First-principles data

SnGe₄Pb (space group I-4m2); PET-OMAD-S (machine-learned potential) (remark: without LO-TO splitting); highest Γ-point phonon frequency: 234 cm⁻¹
VMoC (space group I-4m2); r2SCAN (remark: without LO-TO splitting); highest Γ-point phonon frequency: 783 cm⁻¹
CaNi₂Si₂ (space group I4/mmm); PET-OMAD-S (machine-learned potential) (remark: without LO-TO splitting); highest Γ-point phonon frequency: 357 cm⁻¹
NaLi₂Sb (space group Fm-3m); PBEsol (remark: without LO-TO splitting); highest Γ-point phonon frequency: 303 cm⁻¹
LiAsH6 (space group R-3); LDA (remark: without LO-TO splitting); highest Γ-point phonon frequency: 1719 cm⁻¹
HfTi2N3 (space group P-3m1); PBEsol (remark: without LO-TO splitting); highest Γ-point phonon frequency: 579 cm⁻¹
ordered PtGe₀.₅Si₀.₅ (space group P4/mmm), constrained to the Ru₂GeSi lattice; r2SCAN (remark: without LO-TO splitting); highest Γ-point phonon frequency: 367 cm⁻¹
NaSnAs (space group P63mc); PBEsol (remark: without LO-TO splitting); highest Γ-point phonon frequency: 221 cm⁻¹
Ti₂IrAl (space group P4/mmm); r2SCAN (remark: without LO-TO splitting); highest Γ-point phonon frequency: 330 cm⁻¹
Ir₂P (space group Fm-3m); PBE (remark: without LO-TO splitting); highest Γ-point phonon frequency: 316 cm⁻¹
stannite-type Cu₂ZnGeSe₄; PET-OMAD-S (machine-learned potential) (remark: without LO-TO splitting); highest Γ-point phonon frequency: 258 cm⁻¹
cubic SrF2 (space group Fm-3m), -2.4% biaxial strain in the (001) plane; PBEsol (remark: without LO-TO splitting); highest Γ-point phonon frequency: 308 cm⁻¹ [lab value: unstrained SrF2 (fluorite, Fm-3m): highest zone-centre phonon 383 cm⁻¹ (300 K)]
rock-salt HfC (space group Fm-3m); PBE (remark: without LO-TO splitting); highest Γ-point phonon frequency: 427 cm⁻¹
delafossite CuGaO₂, +3.6% uniaxial deformation along [0001]; PBEsol (remark: without LO-TO splitting); highest Γ-point phonon frequency: 650 cm⁻¹ [lab value: unstrained CuGaO2 (rhombohedral delafossite, R-3m): highest zone-centre phonon 729 cm⁻¹ (Raman spectroscopy)]
magnesite (MgCO₃) (space group R-3c), -0.5% (0001) biaxial strain; PBEsol (remark: without LO-TO splitting); highest Γ-point phonon frequency: 1452 cm⁻¹ [lab value: unstrained MgCO3 (R-3c): highest zone-centre phonon 1446 cm⁻¹ (single crystal, Raman)]
LiAlGe (space group F-43m); PBEsol (remark: without LO-TO splitting); highest Γ-point phonon frequency: 338 cm⁻¹
RhPtNiAl₃ (space group P4mm); PBEsol (remark: without LO-TO splitting); highest Γ-point phonon frequency: 375 cm⁻¹
antifluorite Na₂Se, +1.5% uniaxial deformation along [001]; PBEsol (remark: without LO-TO splitting); highest Γ-point phonon frequency: 177 cm⁻¹
Ta₂NbCN₂ (space group P3m1); PET-OMat-S (machine-learned potential) (remark: without LO-TO splitting); highest Γ-point phonon frequency: 664 cm⁻¹
ordered Ga₀.₇₅Al₀.₂₅P (space group P3m1); PBEsol (remark: without LO-TO splitting); highest Γ-point phonon frequency: 443 cm⁻¹
InGa₂P₃ (space group I-4m2); PBEsol (remark: without LO-TO splitting); highest Γ-point phonon frequency: 357 cm⁻¹
rock-salt NbC (space group Fm-3m), +0.8% (111) biaxial strain; PET-OMat-S (machine-learned potential) (remark: without LO-TO splitting); highest Γ-point phonon frequency: 473 cm⁻¹ [lab value: unstrained NbC (Fm-3m): zone-centre TO phonon 17 THz, or 567 cm⁻¹ (zone-centre optical mode, TO and LO not distinguished)]
SrBi₂O₆ (space group P-31m); PBEsol (remark: without LO-TO splitting); highest Γ-point phonon frequency: 559 cm⁻¹
alpha-quartz SiO₂, -1% (0001) biaxial strain; PBEsol (remark: without LO-TO splitting); highest Γ-point phonon frequency: 1138 cm⁻¹ [lab value: unstrained SiO2 (P3221): highest zone-centre phonon 1157 cm⁻¹ (1.5 K, infrared reflectivity fit)]